First-principles data

formula & symmetry & case & method & remark & result & expt. \\
\hline
B-tantalum pentoxide & C2/c, monoclinic & - & r²SCAN+D3(BJ) & - & computed largest gap near EF 3.702 eV; computed energy separation between the highest filled and lowest empty states 3.702 eV & Ta2O5 (Amm2): band gap 4.0 eV (powder, diffuse reflectance) \\
AgCuAl2Te4 & I-4 & S substituting for Te, 1 in 16 & PBE0+SOC & - & computed largest gap near EF 2.504 eV; computed energy separation between the highest filled and lowest empty states 2.504 eV & - \\
Mg2SiO4 & Fd-3m & Ru substituting for Mg, 1 in 8 & DFT-PBEsol & doubtful & computed largest gap near EF 1.950 eV & undoped Mg2SiO4 (forsterite, Pnma): band gap 8.8 eV (298 K, approximate value) \\
Sr₄Sn₄O₁₁ & Pm, monoclinic & - & CAM-B3LYP & doubtful & computed largest gap near EF 2.999 eV & - \\
AlSCl & P2₁/m, monoclinic & neutral aluminum vacancy, 48 atoms/cell & r²SCAN+D3(BJ) & - & computed largest gap near EF 1.978 eV; computed energy separation between the highest filled and lowest empty states 0.970 eV & - \\
LaScBi₂O₆ & R3, rhombohedral & tin dopant on a bismuth site (site 2 of 2), on 1 of 6 sublattice sites & SCAN+rVV10 & - & computed largest gap near EF 1.515 eV; computed energy separation between the highest filled and lowest empty states 0.836 eV & - \\
In₄GaAs₄Sb & Imm2, orthorhombic & neutral arsenic vacancy (site 2 of 4), 30 atoms/cell & r²SCAN+D4 & - & computed largest gap near EF 0.299 eV; computed energy separation between the highest filled and lowest empty states 0.000 eV & - \\
Al₁₂GeP₇As₂Sb₂ & P1, triclinic & distant pair & DFT-PBEsol & - & computed largest gap near EF 0.448 eV; computed energy separation between the highest filled and lowest empty states 0.000 eV & - \\
Pb4Sn3S7 & Cm & neutral Pb vacancy (site 3 of 4), 42-atom cell & MS0 & - & computed largest gap near EF 0.425 eV; computed energy separation between the highest filled and lowest empty states 0.425 eV & - \\
Ba₄HfO₆ & R3̄c, rhombohedral & - & DFT-PBEsol & - & computed largest gap near EF 3.134 eV; computed energy separation between the highest filled and lowest empty states 3.134 eV & - \\
wurtzite-derived Mg₂PN₃ & - & cadmium dopant on a phosphorus site, doped with 12.5% cadmium & DFT (LDA) & - & computed largest gap near EF 2.914 eV; computed energy separation between the highest filled and lowest empty states 0.000 eV & undoped Mg2PN3 (Cmc21): band gap 5.0 eV (powder, diffuse reflectance) \\
Al8P2As3Sb3 & Cm & - & DFT-HSE06 & - & computed largest gap near EF 1.422 eV; computed energy separation between the highest filled and lowest empty states 1.422 eV & - \\